Calculated properties

When ZnV3O8 in C2/c is calculated with r2SCAN+U, the mean atomic volume is 12.3 Å³ per atom. In experiments on ZnV3O8 (Iba2), the volume is 12.44 Å³/atom (diffraction). We ran r2SCAN+rVV10 on trigonal As2CdIn2Te in #156 and found that its E_f is -0.38 eV per atom. We ran r²SCAN on ScRu2 in Fd-3m and found that its calculated band gap Eg is 0.00 eV. As measured, ScRu2 (C14, P63/mmc) has a band gap of 0 eV (a metal, no gap). We ran r²SCAN on tetragonal ordered Ag2Te0.5Se2.5(001) surface in #87 and found that its H adsorption energy (r2SCAN) is -0.16 eV, its ΔE_ads(OOH) at the r²SCAN level is 4.16 eV and its r2SCAN adsorption energy of H relative to that of OOH is -4.32 eV. When hexagonal OSr in #194 is calculated with r²SCAN, the mass per unit volume is 4.24 g/cm^3, the E_hull (compound itself excluded from the hull) is 86 meV/atom and the cohesion energy is 5.21 eV per atom. In experiments on OSr (Fm-3m), the cohesive energy is 5.19 eV per atom. In experiments on OSr (rock salt, Fm-3m), the density is 4.99 g/cm³ (300 K, X-ray density). We ran r²SCAN on tetragonal Cs2F2H4KY in #139 and found that its magnetization M is 0.00 μB/atom. We ran r2SCANh on monoclinic Al5Cd6Cu6S18Sn in #6 (no spin) and found that its mass per unit volume is 4.17 g/cm^3. We ran r2SCAN+U, at the ground state's structure on tetragonal BaF2SSr in #107 and found that its predicted Ce³⁺ 5d level position below the host CBM is 1.20 eV. We ran r²SCAN on the (101) surface of Li3Rh4AgCd4Sn4 in P-42m (remark: on the LiRh3Cd2Sn2 side of (101), nearest to Rh) and found that its kinetic barrier to dissociative adsorption of H2 gas with the r2SCAN meta-GGA is 0.08 eV. We ran r²SCAN on WMo2C3 in P-6m2 and found that its magnetization M is 0.00 μB/atom. When orthorhombic B6LiSi in #64 is calculated with r²SCAN, the B0 is 169 GPa. When orthorhombic Cr2O7Sr5(110) surface in #71 is calculated with r²SCAN, the surface energy per unit area is 0.99 J/m2. We ran r²SCAN on orthorhombic N8Zr7 in #63 and found that its mean atomic volume is 12.7 Å³ per atom. We ran r²SCAN on CoPt2 in R-3m and found that its calculated band gap Eg is 0.00 eV. We ran r²SCAN on tetragonal Ho2Pt(101) surface in #140 and found that its surface energy per unit area is 1.07 J/m2. We ran r²SCAN on cubic Fe3Ru in #225 and found that its largest local moment is 2.91 μB, its net magnetization is 2.17 T, its absolute value of the spin polarization at EF is 3 % and its energy of the lowest non-ferromagnetic order relative to the ferromagnetic state is 48 meV per magnetic atom.